crystal; symmetry; system; functional; remark; result; measured
ordered Rb₀.₅Na₀.₅MgP; P4mm, tetragonal; -; PBEsol; -; mean atomic volume 24.5 Å^3/atom; -
B1 OZn; -; +0.5% uniaxial strain along [001]; PBEsol; without LO-TO splitting; ω_max(Γ) 243 cm-1; OZn (P63mc): highest zone-centre phonon 552 cm⁻¹ (the silent B1 mode, at 10 K, by inelastic neutron scattering, on a single crystal)